First-principles data

[AM05] V2Ru4ZnSi (space group P4/mmm), 1 + 1 superlattice (remark: doubtful: it includes the strain energy of another functional's geometry): heat of formation = -0.48 eV/atom
[DFT-PBEsol] half-Heusler TmPdSb: density of electronic states g(E) within roughly 0.4 eV on either side of the Fermi level = 2.523 states/eV per atom, near-EF spin polarization = -83.23 %, maximum spin magnetic moment on a single atom = 1.490 Bohr magnetons
[rev-vdW-DF2] NpO2F2, sheet: a = 4.188 Å, average nearest-neighbor distance = 2.033 Å, thickness between the outermost atoms = 3.551 Å
[optB86b-vdW] Cr₆SnGe (space group #164), 2/2 SL: volume = 13.1 Å³ per atom
[DFT-HSE06] Al3Ga3N3P2As (space group P1), 2 + 2 superlattice (remark: doubtful: it includes the strain energy of another functional's geometry): heat of formation = -0.57 eV/atom
[SevenNet-l3i5 (machine-learned potential)] Au₂In₂Sn (space group #156): heat of formation = -0.08 eV/atom
[EAM (force field)] TiAg₃ (space group #59): Debye temperature from elastic constants = 247.1 K
[DFT-PBEsol] Hf₂Cu₂SnSiP₂ (space group #115): volume = 15.6 Å³ per atom
[DFT-PBEsol] La₂AgAuO₄ (space group #2), 1/1 SL: me* = 0.55 m_e
[DFT (LDA)] Pd2Pt2NiCu3 (space group P4mm), 1 + 1 superlattice: density of electronic states g(E) within roughly 0.4 eV on either side of the Fermi level = 1.022 states/eV per atom, near-EF spin polarization = -15.39 %, maximum spin magnetic moment on a single atom = 0.684 Bohr magnetons, magneto-crystalline anisotropy energy per atom (positive values indicate an easy axis) = -0.051 meV atom⁻¹, Ku = -0.651 MJ/m³, orbital magnetic moment μL of the most magnetic species = 0.038 Bohr magnetons
[MS0] InBiV₂O₈ (space group #82), 1/1 SL: me* = 1.39 m_e
[DFT-PBEsol] TiRh₄ZnCdAl (space group #123), 3/3 SL: heat of formation = -0.66 eV/atom
[DFT-r2SCAN] CaCu₂O₃ (space group #59): volume = 12.2 Å³ per atom
[BEEF-vdW] Co₂PtPdCu₂ (space group #115): density of electronic states g(E) within roughly 0.4 eV on either side of the Fermi level = 1.345 states/eV per atom, near-EF spin polarization = -80.26 %, maximum spin magnetic moment on a single atom = 1.922 Bohr magnetons
[DFT-r2SCAN] NiRuAl₃ (space group #67), 2/2 SL: mean Ni–neighbor distance (14 nearest neighbors) = 2.728 Å
[SevenNet-0 (machine-learned potential)] Co₂PtAl₃ (space group #123) (remark: doubtful: it relaxed to a cell whose proportions differ from the given one's by over 8%): volume = 12.7 Å³ per atom
[HISS] In₄SeS (space group #160), 1/1 SL: volume = 26.1 Å³ per atom
[PET-MAD-S 1.6 (machine-learned potential)] Sn₂Ge₂SPoTe₂ (space group #42), 1/1 SL: heat of formation = -0.12 eV/atom
[PET-OMat-S (machine-learned potential)] YLuNi₄Sb₂ (space group #164), 2/2 SL: bulk modulus B = 113 GPa
[r2SCAN+rVV10] Hf3Zr3Pt4Ni2 (space group Pm), 1 + 1 superlattice: calculated energy band gap = 0.00 eV
[DFT-PBEsol] TaPd₅ (space group #12): volume = 14.8 Å³ per atom
[RPA@r2SCAN] cubic lanthanum aluminium oxide (space group #221): heat of formation = -3.63 eV/atom; vs measured: La2Al2O6 (R-3c): formation enthalpy -3588 kJ/mol (298 K)
[DFT-r2SCAN] HfZrNb₂ (space group #35): a = 3.359 Å, lattice parameter b = 5.041 Å, cell parameter along the c axis = 9.594 Å, calculated density = 9.314 g/cc, average nearest-neighbor distance = 2.796 Å, mean Zr–neighbor distance (14 nearest neighbors) = 3.252 Å
[DFT-r2SCAN] SrCaPd2Ga (space group P2), 2 + 2 superlattice: mean Sr–neighbor distance (15 nearest neighbors) = 3.452 Å, mean Ca–neighbor distance (15 nearest neighbors) = 3.426 Å
[BEEF-vdW] Ta₆AgAu (space group #123), 1/1 SL: volume = 18.3 Å³ per atom
[PBEsol+D3(BJ)] CaAsH (space group #160): elastic stiffness coefficient c44 = 41.89 GPa, highest zone-center phonon frequency of the computed cell = 1811 1/cm, ν (Hill average) = 0.257, longitudinal wave velocity of the polycrystalline aggregate = 4.841 km s⁻¹, polycrystalline shear wave velocity = 2.770 km s⁻¹, Debye temperature from elastic constants = 353.3 K
[DFT-HSE06] Rb₂Al₂AsP (space group #13), 2/2 SL: calculated density = 3.391 g/cc, average nearest-neighbor distance = 2.717 Å, a = 8.560 Å, lattice parameter b = 8.052 Å, cell parameter along the c axis = 10.80 Å, conventional unit cell angle β = 119.5 degrees
[DFT-PBEsol] lautite (CuAsS) (space group #62): volume = 18.9 Å³ per atom; vs measured: volume 19.35 Å³/atom (298 K, diffraction)
[PET-MAD-S 1.6 (machine-learned potential)] AlNbO4 (space group Fd-3m): Voigt–Reuss–Hill shear modulus = 56.87 GPa, Young's modulus E in the Hill approximation = 155.0 GPa, elastic stiffness coefficient c11 = 224.3 GPa, elastic stiffness coefficient c12 = 169.6 GPa, elastic stiffness coefficient c44 = 92.41 GPa, highest zone-center phonon frequency of the computed cell = 979.6 1/cm
[DFT-PBEsol] zinc-blende gallium mononitride: bulk modulus B = 188 GPa; vs measured: GaN (wurtzite, P63mc): bulk modulus 187 GPa (high-pressure X-ray diffraction)
[PET-MAD-S 1.6 (machine-learned potential)] FrCdAs (space group #187): volume = 36.3 Å³ per atom
[MS1] SiS2, sheet, two layers, turned 180°, S over a deeper S: calculated energy band gap = 1.99 eV